DFT results

compound	symmetry	system	theory	remark	result	experimental value
orthorhombic ZnNaHCl2	#47	under 15 GPa	PBE	-	average volume per atom 14.0 Å³ per atom	-
YAlN$_{2}$	P3m1, #156	-0.8% (0001) biaxial strain	PBE	-	calculated E$_{g}$ (direct) 2.694 eV	-
WMo2	P-3m1	-2.4% uniaxial strain along [0001]	EAM (force field)	-	strain-induced change in total energy 10.37 meV per atom; σ$_{uniaxial}$ (tensile > 0) -9.021 GPa	-
CuAuGe$_{2}$	Pmn2$_{1}$, #31	-	PBE	-	average volume per atom 18.4 Å³ per atom	-
rutile VO$_{2}$	-	magnetic moments reversed on every other (110) plane	PBE	-	average volume per atom 9.9 Å³ per atom	VO2 (P42/mnm): volume 9.77 Å³/atom (diffraction)
RuPdNi$_{2}$Ge$_{4}$	Pm, #6	-	PET-OMat-S (machine-learned potential)	without LO-TO splitting	ω$_{max}$(Γ) 278 cm^-1	-
MgS$_{2}$	R-3m, #166	-	WC	-	average volume per atom 20.8 Å³ per atom	-
TaNbO5	C2/m	at 4 GPa	r²SCAN	-	lattice parameter a 7.633 Å; lattice parameter b 7.684 Å; lattice parameter c 6.790 Å; density ρ 6.170 g/cc; mean NN distance 1.916 Å; shortest O–X distance (X in the first shell) 1.877 Å	-
GeSc2Se2Te2	I-4m2	+3% uniaxial strain along [100], other dimensions held	PET-OMAD-S (machine-learned potential)	-	strain-induced change in total energy 8.843 meV per atom; σ$_{uniaxial}$ (tensile > 0) 3.456 GPa	-
GeSi$_{3}$	R3m, #160	under uniaxial strain of -2.4% in the [0001] direction	PBEsol	-	average volume per atom 20.3 Å³ per atom	-
W$_{2}$NbCN$_{2}$	Cm, #8	Cm ordered phase, 56% dissimilar pairs	TPSS	doubtful: it includes the strain energy of another functional's geometry	formation enthalpy -0.38 eV per atom	-
Zr$_{3}$N$_{2}$O$_{3}$	Cmcm, #63	-	PBEsol	-	average volume per atom 14.1 Å³ per atom	-